compound & space group & system & method & remark & result & expt. \\
\hline
gamma-palladium dichloride & - & - & r²SCAN+rVV10 & - & cell parameter a 5.517 Å; unit-cell edge length b 3.829 Å; unit cell dimension c 6.456 Å; mass per unit volume 4.529 g/cm³; mean NN distance 2.313 Å; β (conventional cell) 107.6 ° & PdCl2 (phase not stated): density 4 g/cm³ (291 K) \\
cubic LaLuMn$_{2}$Al$_{6}$ & Fm$\bar{3}$m, No. 225 & - & MACE-MPA-0 (machine-learned potential) & - & bulk elastic modulus 88 GPa & - \\
MnFe5Al6 & P4/mmm & +1.12% shear strain between [110] and [001] & PBEsol & - & mean density of states in a window of roughly ±0.4 eV centred on E$_{F}$ 1.081 states/eV per atom; spin polarization ratio near the Fermi energy -58.63 %; largest atomic spin magnetic moment 2.085 μB; E(ε) − E(0) 0.683 meV atom⁻¹; shear stress τ 1.666 GPa & - \\
hexagonal Zr$_{3}$PtPdNiAl$_{3}$ & P$\bar{6}$2c, No. 190 & - & LDA & doubtful: it includes the strain energy of another functional's geometry & E$_{f}$ -0.84 eV/atom & - \\
hexagonal KBaGeO$_{3}$F & P$\bar{6}$m2, No. 187 & - & LAK & - & V/N 21.5 Å3/atom & - \\
orthorhombic Sr$_{2}$TaNO$_{3}$ & Immm, No. 71 & - & r2SCAN & - & V/N 14.8 Å3/atom & - \\
tetragonal Ir$_{5}$Cu & P4/mmm, No. 123 & - & optPBE-vdW & - & second-order elastic constant C$_{33}$ 378.3 GPa; second-order elastic constant C$_{44}$ 172.3 GPa; VRH Poisson's ratio 0.263; speed of sound (longitudinal, polycrystalline) 4.980 km s⁻¹; aggregate shear-wave velocity V$_{S}$ 2.823 km s⁻¹; Debye temperature (elastic) 384.4 K & - \\
orthorhombic LaYMnRh$_{2}$ & Pmmm, No. 47 & - & r2SCAN & - & E$_{f}$ -0.67 eV/atom & - \\
Mg4BiSe2Cl & I4/mmm & - & DD-RSH-CAM & - & calculated direct gap E$_{g}$,dir 2.119 eV & - \\
CaO & Pm-3m & at 6 GPa & SCAN+rVV10 & - & direction-averaged hole mass m$_{h}$ (harmonic mean) 0.709 m_e & - \\
TiFeBC & P4/nmm & - & LDA+SOC & not the ground state & magnetic moment per atom 0.29 Bohr magnetons per atom & - \\
triclinic C$_{16}$H$_{24}$Cl$_{2}$N$_{2}$O$_{4}$ & P$\bar{1}$, No. 2 & (001)-plane biaxial strain: +2%, cell clamped out of plane & r²SCAN+D3(BJ) & - & calculated bandgap energy 1.84 eV & - \\
tetragonal Cu$_{5}$SnSi & P4/mmm, No. 123 & - & PET-OMat-S (machine-learned potential) & - & E$_{f}$ 0.02 eV/atom & - \\
rock-salt CoO & Fm-3m & +1.6% biaxial strain in the (110) plane & rigid-ion Morse (force field) & not the ground state & V/N 9.8 Å3/atom & unstrained CoO (Fm-3m): volume 9.71 Å³/atom (diffraction) \\
PrTeCl & P4/nmm & - & HSE06 & - & calculated bandgap energy 0.94 eV & - \\
TaPt4Se8Te2 & P3m1 & - & LDA & - & mean density of states in a window of roughly ±0.4 eV centred on E$_{F}$ 0.390 states/eV per atom & - \\